First-principles data

Calculations on the neutral magnesium vacancy (site 3 of 3) in Mg5RhCu4 [P4/mmm, tetragonal] (40-atom host supercell) with PBEsol yield an average DOS within approximately ±0.4 eV of the Fermi level of 0.343 states/eV per atom.
Calculations on MgCd4S2Te3 [R3m] with PBEsol yield an average volume per atom of 29.9 Å³/atom.
Calculations on neutral tin on the tellurium site (7-fold site) in PdSnTe4 [P2/m, monoclinic] (pure-element reservoirs, 24-atom supercell) with r2SCAN yield a defect formation energy of 0.01 eV.
Calculations on the (11-20) surface of CsReF6 [R-3] (4.0 Å film) with HISS yield an electron affinity χ of 4.94 eV.
With LDA, we obtain for Sr2Cu [I4/mmm, tetragonal] an average DOS within approximately ±0.2 eV of the Fermi level of 1.046 states/eV per atom and a Fermi velocity averaged over the Fermi surface of 3.769 10⁵ m/s.
With PBEsol, we obtain for FeSb2 (010) [Pnnm, orthorhombic] (thickness t = 16.1 Å) (remark: doubtful) a spin polarization near EF of -18.57 %.
Calculations on Se substituting for As in Ga6N2P3As [P3m1] (1 in 4) with PET-OMat-S (machine-learned potential) yield a substitution energy E_sub of -0.41 eV.
Calculations on the neutral bromine vacancy (site 1 of 2) in Cs2NbSBr5 [I4mm, tetragonal] (36-atom host supercell) with r2SCAN yield a total magnetic moment per cell of 1 μ_B and a largest local magnetic moment (spin contribution) of 0.474 μ_B.
With HSE06, we obtain for magnesium at the indium position in damiaoite (PtIn2) (substitution level 1/16) a substitution energy E_sub of -0.29 eV.
With LAK, we obtain for nitrogen at the carbon position in Ta3Al2C [P4_132, cubic] (substitution level 1/4) (remark: doubtful) a substitution energy E_sub of -1.04 eV.
With PBEsol, we obtain for GdY2Ag3In3 [Amm2] a mean separation ⟨d⟩ between yttrium and its 11 closest neighbors of 3.219 Å.
With rMS-RPBEl, we obtain for ScFeAl2 (110) [P4/mmm, tetragonal] (thickness t = 4.1 Å) (remark: doubtful: it includes the strain energy of another functional's geometry) a γ_surf of 1.38 J m⁻².
Calculations on BeZnGe2As4 (100) [I-4, tetragonal] (thickness t = 11.0 Å) with r2SCAN yield an electron affinity χ of 4.34 eV.
Calculations on neutral yttrium on the gold site (next to 4 Al, 5 Au and 1 Y) in YAu8Al4 [P-1, triclinic] (pure-element reservoirs, 26-atom supercell) with PBEsol yield a defect formation energy of -1.46 eV.
Calculations on Yb2Pd3Ir [R-3m, rhombohedral] with PBEsol (remark: doubtful: two programs disagree under PBEsol) yield an average DOS within approximately ±0.4 eV of the Fermi level of 5.196 states/eV per atom and an enthalpy of mixing ΔH_mix from the Fd-3m end members YbIr2 and YbPd2 of 49.62 meV per atom.
Calculations on antimony at the phosphorus position (next to 2 Co, 1 Fe and 1 P) in FeCoP4 [P2/m, monoclinic] (substitution level 1/16) with PBEsol yield an average DOS within approximately ±0.4 eV of the Fermi level of 0.270 states/eV per atom, a spin polarization near EF of 18.57 %, a total magnetic moment per cell of 1.403 μ_B and a largest local magnetic moment (spin contribution) of 0.518 μ_B.
Calculations on Zr2AuAl2 (100) [P4/mbm, tetragonal] (thickness t = 13.1 Å) with HSE06 yield an average DOS within approximately ±0.2 eV of the Fermi level of 0.325 states/eV per atom.
Calculations on In5AsSb4 (100) [I-4, tetragonal] (thickness t = 15.2 Å) with PBEsol yield an electron affinity χ of 3.85 eV.
With MACE-MPA-0 (machine-learned potential), we obtain for Lu substituting for Ti (11-fold site) in Ti2Sn [P63/mmc] (1 in 24) a substitution energy E_sub of 0.65 eV.
With HSE06+D3, we obtain for PNF2 [Cmc2_1, orthorhombic] an average volume per atom of 14.0 Å³/atom. Experiment gives PNF2 (Cmc21) a volume of 14.20 Å³/atom (diffraction).
With optPBE-vdW, we obtain for Y2AgSe (110) [Cmcm, orthorhombic] (thickness t = 3.9 Å) an electron work function of 3.22 eV.
With r2SCAN, we obtain for the (100) surface of LaRh2P2 [I4/mmm] (8.3 Å film) a γ_surf of 1.42 J m⁻².
With r2SCAN+rVV10, we obtain for manganese at the iridium position in V6IrNi [Pm-3, cubic] (substitution level 1/4) a substitution energy E_sub of 1.67 eV.
Calculations on CoCu3 [C2/m, monoclinic] with PBEsol yield a polycrystalline Poisson's ratio ν (Hill average) of 0.328, a longitudinal sound velocity vl (polycrystalline) of 5.436 km/s, a S-wave velocity of the polycrystalline material of 2.749 km/s and a Debye temperature ΘD from the average sound velocity of 411.7 K.
With r2SCAN, we obtain for arsenic at the aluminum position (site 2 of 3) in WAl5 [P6_322, hexagonal] (substitution level 1/40) a unit-cell parameter a of 4.878 Å, a c-axis length of 8.813 Å, a mean distance between the dopant and its 12 nearest neighbours of 2.797 Å and a volumetric strain based on volume per atom of 0.157 %.
With HSE06, we obtain for K3ScH2F4 [C2/m, monoclinic] (remark: doubtful: the cell and its end members may not have kept one structure) an enthalpy of mixing ΔH_mix from the C2/m end members K3ScF6 and K3ScH6 of -2.749 meV per atom.
With rVV10, we obtain for vanadium at the niobium position (site 2 of 3) in Nb3WS8 [Cm, monoclinic] (substitution level 1/9) (remark: doubtful) a total magnetic moment per cell of 4.537 μ_B.
With LAK, we obtain for the neutral oxygen vacancy (site 6 of 8) in Ag2Te3Mo3O16 [C2, monoclinic] (24-atom host supercell) a total magnetic moment per cell of 2 μ_B and a largest local magnetic moment (spin contribution) of 0.870 μ_B.
With N12, we obtain for a (001) thin film of MoRu6 (film thickness ~12 Å, {210}-oriented with respect to the parent cubic axes, Fe in place of the outermost Ru) an average DOS within approximately ±0.2 eV of the Fermi level of 1.177 states/eV per atom, a spin polarization near EF of -9.66 % and a largest local magnetic moment (spin contribution) of 2.264 μ_B.
Calculations on Al2C (11-20) [P-3m1, trigonal] (thickness t = 7.7 Å) with MVS yield a theoretical VBM–CBM gap of 0.00 eV.
With r2SCAN, we obtain for MgZr4Se8 [C2/m] an average DOS within approximately ±0.4 eV of the Fermi level of 0.400 states/eV per atom.
Calculations on a (010) thin film of Ba2Ag2Sn (~13 Å thick, indexed on the ordered crystal's axes) with HSE12 (remark: doubtful) yield an electron work function of 2.85 eV.